Task: estimate the PBE0 result for rock-salt MnO (space group Fm-3m).
Answer: computed E$_{g}$ 3.6 eV
In experiments on it, the band gap is 3.6 eV (298 K).

Task: estimate the an optimally tuned hybrid with spin-orbit coupling result for rutile O$_{2}$Sn.
Answer: computed E$_{g}$ 3.6 eV
Experimentally, O2Sn (P42/mnm) has a band gap of 3.6 eV (tetragonal).

Q: What does r2SCAN+rVV10 give for As$_{4}$CaNa$_{2}$Zn$_{3}$ (space group Cm)?
A: The computed E$_{g}$ is 0.0 eV.

Q: What does DFT-HSE06 give for BaF$_{5}$Pt (space group P-1)?
A: The computed E$_{g}$ is 3.2 eV.

Task: estimate the DFT-r2SCAN result for CsNdZnO3 (space group P63/mmc) (remark: 4f levels left out).
Answer: computed E$_{g}$ 3.4 eV

Task: estimate the DFT-r2SCAN result for YNi4Au (space group F-43m).
Answer: computed E$_{g}$ 0.0 eV

Task: estimate the DFT-HSE06 result for olivine-type Ca$_{2}$S$_{4}$Si.
Answer: computed E$_{g}$ 4.3 eV

Task: estimate the DFT-HSE06 result for Ba3La2Al2O7(O2)2 (space group I4/mmm).
Answer: computed E$_{g}$ 3.6 eV

Task: estimate the DFT-HSE06 result for chalcopyrite AuInSe$_{2}$.
Answer: computed E$_{g}$ 0.0 eV

Q: What does r2SCAN+rVV10 give for I$_{6}$NaRb$_{2}$V (space group C2/m)?
A: The computed E$_{g}$ is 0.8 eV.

Task: estimate the DD-r2SCANH with spin-orbit coupling result for Na$_{3}$PaSe$_{4}$ (space group P2/c).
Answer: computed E$_{g}$ 2.8 eV

Q: What does DFT-r2SCAN give for LuN$_{4}$Ta$_{3}$ (space group P6$_{3}$/mmc)?
A: The computed E$_{g}$ is 0.0 eV.

Task: estimate the DFT-HSE06 result for CN$_{2}$Tl$_{2}$ (space group C2/m).
Answer: computed E$_{g}$ 1.9 eV

Q: What does DFT-HSE06 give for AuCl$_{2}$Tl (space group Pnma)?
A: The computed E$_{g}$ is 3.5 eV.

Q: What does DFT-HSE06 give for SiH2Cl2 (space group Pbcn)?
A: The computed E$_{g}$ is 6.9 eV.

Task: estimate the DFT-HSE06 result for BeCFLiO$_{3}$ (space group Cc).
Answer: computed E$_{g}$ 8.1 eV

Q: What does DFT-r2SCAN give for Cs4Au2O (space group C2/m)?
A: The computed E$_{g}$ is 1.0 eV.

Q: What does DFT-HSE06 give for LiSiON (space group Pmn21)?
A: The computed E$_{g}$ is 6.9 eV.

Q: What does DFT-r2SCAN give for CaF$_{6}$Si (space group Fm-3m)?
A: The computed E$_{g}$ is 8.3 eV.

Q: What does r2SCAN+rVV10 give for AgBaFSe (space group P4/nmm)?
A: The computed E$_{g}$ is 1.8 eV.

Q: What does DFT-HSE06 give for Ni$_{5}$O$_{12}$Pb$_{2}$ (space group P2/m)?
A: The computed E$_{g}$ is 1.4 eV.

Task: estimate the r2SCAN+rVV10 result for rock salt HgO.
Answer: computed E$_{g}$ 0.0 eV
Experiment gives HgO (Pnma) a band gap of 1.9 eV (powder).

Task: estimate the DFT-HSE06 result for LiGdW2O8 (space group P2/c).
Answer: computed E$_{g}$ 5.0 eV

Q: What does PBE0 give for BaC$_{2}$MgO$_{6}$ (space group R-3c)?
A: The computed E$_{g}$ is 7.1 eV.

Q: What does DFT-HSE06 give for ClIPd (space group P2$_{1}$/c)?
A: The computed E$_{g}$ is 1.7 eV.

Q: What does DFT-HSE06 give for ClCu$_{6}$I$_{5}$ (space group P3m1)?
A: The computed E$_{g}$ is 2.4 eV.

Q: What does DFT-HSE06 give for AuF$_{4}$Li (space group C2/c)?
A: The computed E$_{g}$ is 5.0 eV.

Q: What does DFT-PBE give for N$_{5}$V$_{4}$Zr (space group R-3m)?
A: The computed E$_{g}$ is 0.0 eV.

Task: estimate the DFT-HSE06 result for CsF$_{6}$Hg$_{2}$ (space group P4/mmm).
Answer: computed E$_{g}$ 0.0 eV

Task: estimate the DFT-HSE06 result for CuInP$_{2}$Se$_{6}$ (space group P31c).
Answer: computed E$_{g}$ 1.7 eV

Task: estimate the r2SCAN+U result for Fe$_{5}$O$_{12}$Pd$_{2}$ (space group P-1).
Answer: computed E$_{g}$ 0.3 eV

Task: estimate the DFT-HSE06 result for LiNdS2 (space group Pm) (remark: 4f levels left out).
Answer: computed E$_{g}$ 0.8 eV